Formula; Space group; Case; Functional; Remark; Result; measured
Ni3P-type Ta3Ge; -; lattice fixed to that of Ta3Si; HSE06; -; density of states within about 0.4 eV of the Fermi energy 0.464 states/eV per atom; -
Ti2VMoS8; Pmm2; -; LDA; doubtful: it includes the strain energy of another functional's geometry; E_f -1.2 eV atom⁻¹; -
Mg3Si2GeP6; C2; -; SevenNet-l3i5 (machine-learned potential); without LO-TO splitting; highest Γ-point phonon frequency 437 cm-1; -
Bi2Ba2O5; Ima2; under biaxial strain of -3% in the (001) plane; r2SCAN; -; volume per atom 19 Å³ per atom; -
La2Pt2SiGe3; Amm2; -3% uniaxial strain along [001]; r2SCAN; -; "density of states within about 0.2 eV of the Fermi energy 0.342 states/eV per atom; tension-positive uniaxial stress -4.121 GPa"; -
carbon diselenide; P42/mnm; -; r2SCAN+D3(BJ); doubtful; electron band mass 1.07 m0; -
Zr2N2Te; Immm; +3% biaxial strain in the (001) plane, other dimensions held; HSE06; -; "computed Eg^dir 1.111 eV; median photon energy of the optical transitions 5.028 eV; strain energy 31.78 meV atom⁻¹; half-trace of the in-plane stress tensor (compression negative) 8.446 GPa"; -
C14H24Si2; C2/m; 0.5 GPa; HSE06+D3; -; computed band gap 5.7 eV; -
orthorhombic plumbous chloride; -; -; GW (G₀W₀@HSE06); -; computed Eg^dir 5.815 eV; band gap 4.86 eV (probably a direct gap, at an unstated temperature, from optical spectra, on microcrystals embedded in NaCl)
W3VSe8; P-6m2; +1.6% biaxial strain in the (10-10) plane, other dimensions held; HSE06+D3(BJ); -; magnetic moment per atom 0.1 μB per atom; -
Ni6TiHf4Mg; Imm2; +1% (001) biaxial strain, out-of-plane dimension fixed; CHGNet 0.3.0 (machine-learned potential); -; "strain energy 2.719 meV atom⁻¹; half-trace of the in-plane stress tensor (compression negative) 2.688 GPa"; -
ZrSnPtSe3Te3; Cm; -; optB88-vdW; -; density of states within about 0.4 eV of the Fermi energy 0.230 states/eV per atom; -
AgGdS2; I41md; -; PBEsol; -; volume per atom 21 Å³ per atom; AgGdS2 (P21): volume 22.65 Å³/atom (diffraction)
GaRh6Nb; P4/mmm; -; r2SCAN; -; computed band gap 0.0 eV; -
InRu4Zr5; P4/mmm; -; r2SCAN+SOC; -; volume per atom 18 Å³ per atom; -
Ru6MoCr; P-6m2; -; PBEsol; -; volume per atom 13 Å³ per atom; -
B6As5Sb; Cm; -; LDA; doubtful: it includes the strain energy of another functional's geometry; E_f 0.1 eV atom⁻¹; -
Au5Ta; P4/mmm; -; OFR2; -; density of states within about 0.2 eV of the Fermi energy 0.446 states/eV per atom; -
Co3Mo; Pmmn; -; PBEsol; -; "ρ 10.18 g/cm3; average distance from each atom to its closest neighbor 2.470 Å; a-axis length 4.022 Å; cell parameter along the b axis 5.040 Å; cell length c 4.391 Å; mean Co-site bond distance (CN = 12) 2.504 Å"; -
AlFe2B2 MAB phase; -; +5.4% [100]/[001] shear strain; PBEsol+SOC; -; magnetic moment per atom 0.5 μB per atom; unstrained AlFe2B2 (orthorhombic AlFe2B2 type, Cmmm): saturation moment per atom 0.5 μB (powder, SQUID magnetometry)
TiCrP; P-62m; +2.4% biaxial strain in the (0001) plane; HSEsol; -; "density of states within about 0.2 eV of the Fermi energy 0.297 states/eV per atom; strain energy 21.10 meV atom⁻¹; half-trace of the in-plane stress tensor (compression negative) 11.25 GPa"; -
AsS; C2/c; at 1.5 GPa; rev-vdW-DF2; -; volume per atom 23 Å³ per atom; AsS (C2/c) at ambient pressure: volume 25.07 Å³/atom (diffraction)
V5Ta; P-62m; -; WC; -; density of states within about 0.2 eV of the Fermi energy 1.626 states/eV per atom; -
yttrium orthoscandate; Pnma; +0.5% axial strain in the [100] direction; SevenNet-0+D3(BJ) (machine-learned potential); -; volume per atom 12 Å³ per atom; -
tin ditelluride; Pa-3; pyrite-type starting structure; rVV10; -; "arithmetic mean of the Voigt and Reuss shear moduli 3.84 GPa; Young's modulus (Voigt–Reuss–Hill average) 11.05 GPa; elastic stiffness constant C11 37.76 GPa; elastic stiffness constant C12 27.69 GPa; elastic stiffness constant C44 3.19 GPa; Hill-averaged Poisson ratio 0.441"; -
Ru7Ir; I4/mmm; -; MS0; -; density of states within about 0.2 eV of the Fermi energy 0.941 states/eV per atom; -
NiMn4Ta5; P4/mmm; 12 GPa; PBEsol; -; density of states within about 0.2 eV of the Fermi energy 0.552 states/eV per atom; -
Cu2CdHfSe4; I-42m; +0.5% uniaxial strain along [001]; r2SCAN; -; computed Eg^dir 1.276 eV; -
calcium hafnium oxide; P63/mmc; -; DD-PBE0; -; computed Eg^dir 5.811 eV; -
CdZnMg4O6; C2; -; DD-PBE0; -; "photon energy at which the absorption coefficient reaches 10 μm⁻¹ 5.689 eV; 589 nm reflectivity 7.843 %; RI at 589 nm 1.778; absorption index k at 589 nm 0.000; RI at 193 nm 2.062; absorption index k at 193 nm 0.276"; -
MgGeO3; Pnma; on the lattice of MgSiO3; HSE06+BSE; -; real part of the complex refractive index at 589 nm with excitonic effects 1.873; unstrained MgGeO3 (phase not stated): refractive index 1.741 (at 589 nm, least principal value)
Ga4Zn2La3; C2/m; -; SevenNet-0 (machine-learned potential); -; E_f -0.6 eV atom⁻¹; -